According to SevenNet-l3i5 (machine-learned potential), delafossite ScCuO₂ (R3̄m) has a formation energy per atom of -2.38 eV per atom.
At the revTPSS level, WSiC₂ (R3m) (remark: doubtful: it includes the strain energy of another functional's geometry) shows a formation energy per atom of 0.28 eV per atom.
At the DFT (LDA) level, Sn₂NbHfS₈ (Cm) (remark: doubtful: it includes the strain energy of another functional's geometry) shows a formation energy per atom of -0.91 eV per atom.
At the DFT-PBEsol level, Tl2Ga2SeTe3 (Cmmm) shows a formation energy per atom of -0.40 eV per atom.
In experiments on TiO2 (rutile, P42/mnm), the formation enthalpy is -944 kJ/mol (298 K). According to DFT-PBE, TiO₂ (P3₁21) has a formation energy per atom of -3.02 eV per atom.
Measurements on PdS2 (Pbca) find a formation enthalpy of -81 kJ/mol, or -0.28 eV/atom (298 K, thermochemical tables). At the PET-MAD-S 1.6 (machine-learned potential) level, PdS2 (Pbca) (remark: doubtful: it includes the strain energy of another functional's geometry) shows a formation energy per atom of -0.36 eV per atom.
According to DFT (LDA), KSbS₂ (R3̄m) (remark: doubtful: it includes the strain energy of another functional's geometry) has a formation energy per atom of -0.80 eV per atom.
At the DFT-PBEsol level, VScGe₄ (F222) shows a formation energy per atom of -0.37 eV per atom.
At the DFT-PBE level, β-Hg₃K₂Ge₂S₈ shows a formation energy per atom of -0.53 eV per atom.
According to DFT-PBE, In5P4As (I-4m2) has a formation energy per atom of -0.24 eV per atom.
According to AM05, Hf₂YKO₆ (I4̄2m) (remark: doubtful: it includes the strain energy of another functional's geometry) has a formation energy per atom of -3.30 eV per atom.
At the rev-vdW-DF2 level, SnWSe₄ (Pmn2₁) shows a formation energy per atom of -0.28 eV per atom.
At the revPBE level, Fe₃Lu₂Si₅ (Ibam) shows a formation energy per atom of -0.62 eV per atom.
According to PET-OMat-S (machine-learned potential), BiTl₂SbTe₄ (C2/m) has a formation energy per atom of -0.27 eV per atom.
At the DFT-r2SCAN level, AlGaIn₂O₆ (Cm) (remark: doubtful: it includes the strain energy of another functional's geometry) shows a formation energy per atom of -2.18 eV per atom.
At the DFT-PBEsol level, Al₄PAs₂Sb (Pmm2) shows a formation energy per atom of -0.36 eV per atom.
According to DFT-PBEsol, Cu₄CdMgO₆ (Cm) (remark: doubtful) has a formation energy per atom of -0.88 eV per atom.
At the DFT-PBE level, a 2D sheet of SbAlSe₂Te shows a formation energy per atom of -0.36 eV per atom.
At the MACE-MPA-0 (machine-learned potential) level, Ba2ZrSnS6 (P4/mmm) shows a formation energy per atom of -1.36 eV per atom.
At the PET-OMAD-S (machine-learned potential) level, Mo₄VSi₁₀ (I4/mmm) shows a formation energy per atom of -0.59 eV per atom.
According to SevenNet-l3i5 (machine-learned potential), AgRe₄ (I4/mmm) has a formation energy per atom of 0.25 eV per atom.
At the DFT-PBEsol level, Sr2ZrTiO6 (Fm-3m) shows a formation energy per atom of -3.29 eV per atom.
According to PET-MAD-S 1.6 (machine-learned potential), Nb₃Ta₃AsP₅ (Cm) has a formation energy per atom of -1.00 eV per atom.
According to PET-OMat-S+D3(BJ) (machine-learned potential), PbGeP2 (P3m1) has a formation energy per atom of 0.15 eV per atom.